{"compound": "monoclinic scandium gallium oxide (ScGaO3)", "space_group": "C2/m, no. 12", "method": "GGA-PBEsol", "isotropic shear modulus μ (Hill approximation) [GPa]": 65.03, "Young's modulus E in the Hill approximation [GPa]": 170.9, "Poisson's ratio (Voigt–Reuss–Hill average)": 0.314, "polycrystalline longitudinal elastic wave velocity vl [km/s]": 7.220, "polycrystalline shear wave velocity [km/s]": 3.762}
{"compound": "NaLiTi2O4", "space_group": "C2/m", "method": "MACE-MPA-0 (machine-learned potential)", "E_form [eV atom⁻¹]": -2.6}
{"compound": "monoclinic titanic chloride", "space_group": "P2/c, no. 13", "method": "PET-MAD-S 1.6+D3(BJ) (machine-learned potential)", "volume per atom [Å³/atom]": 25, "lab value": "TiCl4 (P21/c): volume = 29.62 Å³/atom (150 K, diffraction)"}
{"compound": "tetragonal barium strontium niobium oxide (BaSrNb2O6)", "space_group": "P4/mmm, no. 123", "method": "DFT-LDA", "D(E) averaged from about 0.4 eV below to about 0.4 eV above EF [states/eV per atom]": 0.230, "energy relative to the composition-weighted average of SrNbO3 and BaNbO3 in their P4/mbm forms [meV atom⁻¹]": 3.101}
{"compound": "monoclinic TiVGeSi3", "space_group": "C2, no. 5", "method": "PET-MAD-S 1.6 (machine-learned potential)", "compression modulus [GPa]": 144}
{"compound": "monoclinic hafnium zirconium tin sulfide (HfZr2SnS8)", "space_group": "Cm, no. 8", "system": "two-dimensional crystal, 1 monolayer", "method": "r2SCAN+rVV10", "remark": "doubtful: it includes the strain energy of another functional's geometry", "E_form [eV atom⁻¹]": -1.5}
{"compound": "trigonal TiWCN", "space_group": "P3m1, no. 156", "method": "r²SCAN", "magnetic moment per atom [μ_B/atom]": 0.2}
{"compound": "tetragonal intermetallic FePdPb4", "space_group": "I422, no. 97", "method": "GGA-PBE", "D(E) averaged from about 0.4 eV below to about 0.4 eV above EF [states/eV per atom]": 0.751, "degree of spin polarisation around EF [%]": -40.00, "max. atomic spin moment ms [μB]": 2.563}
{"compound": "hexagonal indium monotelluride", "space_group": "P63/mmc, no. 194", "system": "P(Te) center, 1 of 16 replaced", "method": "r2SCAN+D3(BJ)", "cell parameter a [Å]": 4.308, "unit cell dimension c [Å]": 17.64, "mean dopant-site bond length (CN = 3) [Å]": 2.537, "lattice volume change on a per-atom basis [%]": -2.386}
{"compound": "rhombohedral scandium gallium aluminum oxide (Sc2GaAlO6)", "space_group": "R3, no. 146", "system": "Zr(Sc) center (site 2 of 2), 1 of 8 replaced", "method": "r²SCAN", "remark": "doubtful: it includes the strain energy of another functional's geometry", "energy of substitution [eV]": 2.9}
{"compound": "trigonal intermetallic Au2CuSn3", "space_group": "P-3m1, no. 164", "system": "(10-10) slab, 7.4 Å thick film", "method": "vdW-DF-cx", "D(E) averaged from about 0.2 eV below to about 0.2 eV above EF [states/eV per atom]": 0.547}
{"compound": "tetragonal yttrium scandium indium nitride (YSc2InN4)", "space_group": "I4/mmm, no. 139", "system": "(100) slab, 11.6 Å thick film", "method": "PET-MAD-S 1.6 (machine-learned potential)", "specific surface energy [J m-2]": 1.1}